formula  symmetry  case  measured  method  result
Al1 Ga3 In3 P7  R3m  -  -  PBE  calculated E_gap 0.7 eV
Cd1 Li1  R3̄m  -  -  MACE-MPA-0 (machine-learned potential)  V/N 20 Å³/atom
ordered W₀.₅Mo₀.₅S₀.₂₅Te₁.₇₅  Cm  -  -  r2SCAN  calculated E_gap 0.7 eV
hexagonal diamond (C)  -  pressure: 8 GPa  C (diamond, Fd-3m) at ambient pressure: smallest direct gap 7.3 eV (298 K)  GW (G₀W₀@PBEsol)  calculated smallest direct gap 6.673 eV
δ-WN  P-6m2  -  volume 10.23 Å³/atom (diffraction)  r2SCAN  V/N 10 Å³/atom
ordered Cd₀.₈Zn₀.₂Te  Cm  -0.5% isotropic strain within the (001) plane  -  PBEsol  V/N 32 Å³/atom
ordered Sc₀.₅In₀.₅N  R3m  -  -  PBE  E_form -0.8 eV atom⁻¹
K2 Na6 Ni5 O10  Cm  -  -  PBE+U  largest local magnetic moment (spin contribution) 1.730 μB